Simulation summary

- C15 YIr2 [Fd-3m]: r2SCAN meta-GGA volume 18 Å³ per atom; vs measured: volume 17.75 Å³/atom (diffraction)
- A15 Ta3Si [Pm-3n]: SCAN N(E) within ~0.2 eV of E_F 1.015 states/eV per atom
- YGaN2 [I-42d]: DFT-LDA m_h* (harmonic average over directions) 1.012 m_e
- zinc-blende AlAs [F-43m], +3% uniaxial strain along [001]: LAK strain-induced change in total energy 5.866 meV atom⁻¹, longitudinal stress in uniaxial tension (+) or compression (−) 2.740 GPa
- OP2Si2 [Cmc2_1, #36]: GGA-PBEsol volume 18 Å³ per atom
- cubic K3Bi [Fm-3m], at 1.5 GPa: LDA (VWN) electron effective mass m* 0.06 m_e
- HfO4Sn [Cmmm, #65]: GGA-PBEsol bulk modulus B_0 208 GPa
- antifluorite Li2S [Fm-3m], -2.4% biaxial strain in the (111) plane: GLLB-SC electron effective mass m* 0.41 m_e
- delafossite copper aluminum oxide [R-3m, #166], +1% biaxial strain in the (0001) plane: GGA-PBE min. optical phonon freq. at Γ (imag. as negative) 151.1 cm^-1
- SnW3O8 [Immm]: GGA-PBEsol E_form -1.8 eV per atom
- AlSb [F-43m]: GGA-PBE calculated minimum direct band gap 1.486 eV; vs measured: smallest direct gap 2.3 eV (300 K)
- SiGe [Pmma], -1% biaxial strain in the (001) plane: GGA-PBEsol volume 21 Å³ per atom
- CaBe2P2 [P-3m1]: DFT-LDA calculated bandgap energy 0.6 eV
- GeHfRu2 [P4/mmm, #123]: GGA-PBE min. optical phonon freq. at Γ (imag. as negative) 118.8 cm^-1
- fluorite-type In2Pt: GGA-PBEsol volumetric mass density 10.90 g cm⁻³, average nearest-neighbor distance 2.759 Å, unit-cell parameter a 6.372 Å, average distance from the Pt site to its 8 nearest neighbors 2.759 Å; vs measured: density 10.94 g/cm³ (damiaoite, given as specific gravity), a = 6.353 Å (fluorite)
- ordered HgS0.5Te0.5 [R3m, #160]: GGA-PBE volume 32 Å³ per atom
- MgO3Zn2 [P3m1, #156], +1% uniaxial strain along [0001]: GGA-PBEsol transverse wave speed c_T in a polycrystalline solid 2.952 km s⁻¹, elastic-constant Debye temperature T_D 434.0 K
- ScAlN2 [P-4m2], on the lattice of GaAlN2: MS2 calculated bandgap energy 2.1 eV
- CrB-type calcium monosilicide, -0.8% biaxial strain in the (001) plane: GGA-PBEsol min. optical phonon freq. at Γ (imag. as negative) 156.4 cm^-1, electron-phonon coupling strength λ 0.251, electronic mean free path ℓ at room temperature 8.722 nm
- C2HfSi [R3m, #160], +2% uniaxial strain along [0001]: MACE-MPA-0 (machine-learned potential) volume 14 Å³ per atom
- B3N2P [I-4m2, #119]: PET-MAD-S 1.6 (machine-learned potential) bulk modulus B_0 252 GPa
- rock-salt scandium antimonide [Fm-3m, #225], at 6 GPa: GGA-PBEsol volume 23 Å³ per atom; vs measured: ScSb (Fm-3m) at ambient pressure: volume 25.14 Å³/atom (diffraction)
- ordered Ta0.5Nb0.5C [P-6m2, #187]: r2SCAN meta-GGA in-plane ρ_0 × λ (⊥ c) 11.22 10⁻¹⁶ Ω m², out-of-plane (c-axis) ρλ product 6.528 10⁻¹⁶ Ω m²
- zinc-blende beryllium sulfide: GGA-PBEsol volumetric mass density 2.408 g cm⁻³, average nearest-neighbor distance 2.095 Å, unit-cell parameter a 4.839 Å, average distance from the Be site to its 4 nearest neighbors 2.095 Å; vs measured: density 2.36 g/cm³ (ZnS type), a = 4.85 Å (zincblende, 298 K)
- Hf2Si (dihafnium silicide) [I4/mcm, #140], on the lattice of Hf2Ge: GGA-PBEsol calculated bandgap energy 0.0 eV
- AgCuIn3 [P3m1]: GGA-PBEsol (remark: without LO-TO splitting) top zone-centre optical mode 152 cm^-1
- Al2GaP3 [I-4m2, #119]: r2SCAN meta-GGA volume 20 Å³ per atom
- AlIn2N3 [P-3m1, #164], -1.2% uniaxial strain along [0001]: GGA-PBEsol calculated bandgap energy 1.2 eV
- SiTiN2 [P4/nmm]: DFT-LDA calculated bandgap energy 0.0 eV
- C2VZr [P-6m2, #187]: r2SCAN meta-GGA E_form -0.5 eV per atom
- c-boron nitride, +1% biaxial strain in the (001) plane: MACE-MPA-0 (machine-learned potential) strain-induced change in total energy 2.916 meV atom⁻¹, half-trace of the in-plane stress tensor (compression negative) 7.904 GPa
- CdIn2 [Fm-3m, #225]: PBE+SOC calculated bandgap energy 0.0 eV